Calculated properties

Q: What does DFT (r2SCAN) give for In₃Co₂ in C2/m, monoclinic?
A: The G-modulus is 44.8 GPa, the Young's modulus E is 114 GPa, the Poisson's ratio (μ) is 0.28, the ρ_calc is 8.38 g/cm^3, the bulk modulus is 85.1 GPa and the universal anisotropy index A^U is 1.1.

Task: estimate the DFT (r2SCAN) result for PdWB in Cmcm, orthorhombic.
Answer: G-modulus 109 GPa, Young's modulus E 288 GPa, Poisson's ratio (μ) 0.32, ρ_calc 14.1 g/cm^3, bulk modulus 273 GPa and universal anisotropy index A^U 2.1

Task: estimate the r²SCAN+rVV10 result for Bi₂CaBa₂ in Ibam, orthorhombic.
Answer: G-modulus 11.5 GPa, Young's modulus E 30.3 GPa, Poisson's ratio (μ) 0.32, ρ_calc 5.62 g/cm^3, bulk modulus 26.8 GPa and universal anisotropy index A^U 1.1

Task: estimate the DFT (r2SCAN) result for InTaPd₂ in P4/mmm, tetragonal.
Answer: G-modulus 54.9 GPa, Young's modulus E 149 GPa, Poisson's ratio (μ) 0.35, ρ_calc 12.6 g/cm^3, bulk modulus 167 GPa and universal anisotropy index A^U 0.58

Task: estimate the r²SCAN+rVV10 result for NbOIBr₂ in C2, monoclinic.
Answer: G-modulus 12.3 GPa, Young's modulus E 30.2 GPa, Poisson's ratio (μ) 0.23, ρ_calc 4.75 g/cm^3, bulk modulus 16.1 GPa and universal anisotropy index A^U 1.5

Q: What does DFT (r2SCAN) give for In2Ta3Se6 in R32?
A: The G-modulus is 24.1 GPa, the Young's modulus E is 56.5 GPa, the Poisson's ratio (μ) is 0.17, the ρ_calc is 7.64 g/cm^3, the bulk modulus is 17.3 GPa and the universal anisotropy index A^U is 4.5.

Q: What does DFT (r2SCAN) give for SrMgSn in Pnma?
A: The G-modulus is 30.3 GPa, the Young's modulus E is 72.4 GPa, the Poisson's ratio (μ) is 0.20, the ρ_calc is 4.31 g/cm^3, the bulk modulus is 39.1 GPa and the universal anisotropy index A^U is 0.44.

Task: estimate the DFT (r2SCAN) result for Mn₂Gd₃C₆ in P6₃/m, hexagonal.
Answer: G-modulus 63.3 GPa, Young's modulus E 164 GPa, Poisson's ratio (μ) 0.29, ρ_calc 7.47 g/cm^3, bulk modulus 132 GPa and universal anisotropy index A^U 0.56

Q: What does DFT (r2SCAN) give for GaAu₄Mg₃ in P4/mmm, tetragonal?
A: The G-modulus is 26.3 GPa, the Young's modulus E is 72.4 GPa, the Poisson's ratio (μ) is 0.38, the ρ_calc is 11.2 g/cm^3, the bulk modulus is 97.1 GPa and the universal anisotropy index A^U is 3.5.

Task: estimate the r²SCAN+U result for NaVSi2O6 in C2/c.
Answer: G-modulus 75.2 GPa, Young's modulus E 188 GPa, Poisson's ratio (μ) 0.25, ρ_calc 3.51 g/cm^3, bulk modulus 124 GPa and universal anisotropy index A^U 0.50
In experiments on it, the bulk modulus is 114.7 GPa (single crystal, single-crystal XRD in diamond-anvil cell to 11 GPa).

Q: What does DFT (r2SCAN) give for Mn₂Y₂Si₂C in C2/m, monoclinic?
A: The G-modulus is 67.8 GPa, the Young's modulus E is 166 GPa, the Poisson's ratio (μ) is 0.22, the ρ_calc is 5.13 g/cm^3, the bulk modulus is 99.7 GPa and the universal anisotropy index A^U is 0.87.

Q: What does DFT (r2SCAN) give for ordered AgGa₀.₅Al₀.₅O₂ in P3̄m1, trigonal?
A: The G-modulus is 54.9 GPa, the Young's modulus E is 148 GPa, the Poisson's ratio (μ) is 0.35, the ρ_calc is 6.80 g/cm^3, the bulk modulus is 164 GPa and the universal anisotropy index A^U is 7.7.